{"formula": "Ba1 Mg1 N12", "sg": "F222", "xc": "DFT-LDA", "average electron effective mass [mₑ]": 0.73}
{"formula": "Ba1 Mg3 Se4", "sg": "P63/mmc", "xc": "DD-RSH-CAM", "calculated bandgap energy [eV]": 2.80}
{"formula": "Cd2 Pb1 Se1 Sn1 Te3", "sg": "Pm", "xc": "r2SCAN+rVV10", "remark": "doubtful", "average electron effective mass [mₑ]": 0.15}
{"formula": "Ba1 Cu1 Sn3", "sg": "I4mm", "xc": "DFT (r2SCAN)", "Γ-point frequency of the computational cell's topmost phonon branch [cm^-1]": 165.4}
{"formula": "At6 Cs2 K3 Rb1", "sg": "Cm", "xc": "DFT (PBEsol)", "enthalpy of formation [eV atom⁻¹]": -1.46}
{"formula": "HfZrV10", "sg": "C2/m", "case": "+1.6% biaxial strain in the (001) plane", "xc": "DFT (r2SCAN)", "average DOS within approximately ±0.4 eV of the Fermi level [states/eV per atom]": 1.556, "average in-plane stress (tensile positive) [GPa]": 2.388}
{"formula": "Ag3 Mg2 Nb1", "sg": "P4/mmm", "case": "on the lattice of Mg2NbPd3", "xc": "DFT (PBEsol)", "bulk resistivity × MFP, c direction [10⁻¹⁶ Ω m²]": 21.38}
{"formula": "AuRhTe2", "sg": "R-3m", "xc": "MS1", "mean atomic volume [Å3/atom]": 26.6}
{"formula": "Co3 Ge2", "sg": "R-3m", "xc": "r2SCAN+rVV10", "mean atomic volume [Å3/atom]": 12.8}
{"formula": "In1 O4 P1", "sg": "I41/amd", "xc": "DFT (r2SCAN)", "K0 [GPa]": 163, "measured": "In1 O4 P1 (Cmcm): bulk modulus 97 GPa (powder, synchrotron XRD in a diamond anvil cell)"}
{"formula": "Au1 Ca2 Co3", "sg": "R-3m", "xc": "hybrid DFT (HSE06)", "K0 [GPa]": 66}
{"formula": "Ba1 N2 Si1", "sg": "I-42d", "xc": "DFT (PBEsol)", "enthalpy of formation [eV atom⁻¹]": -1.19}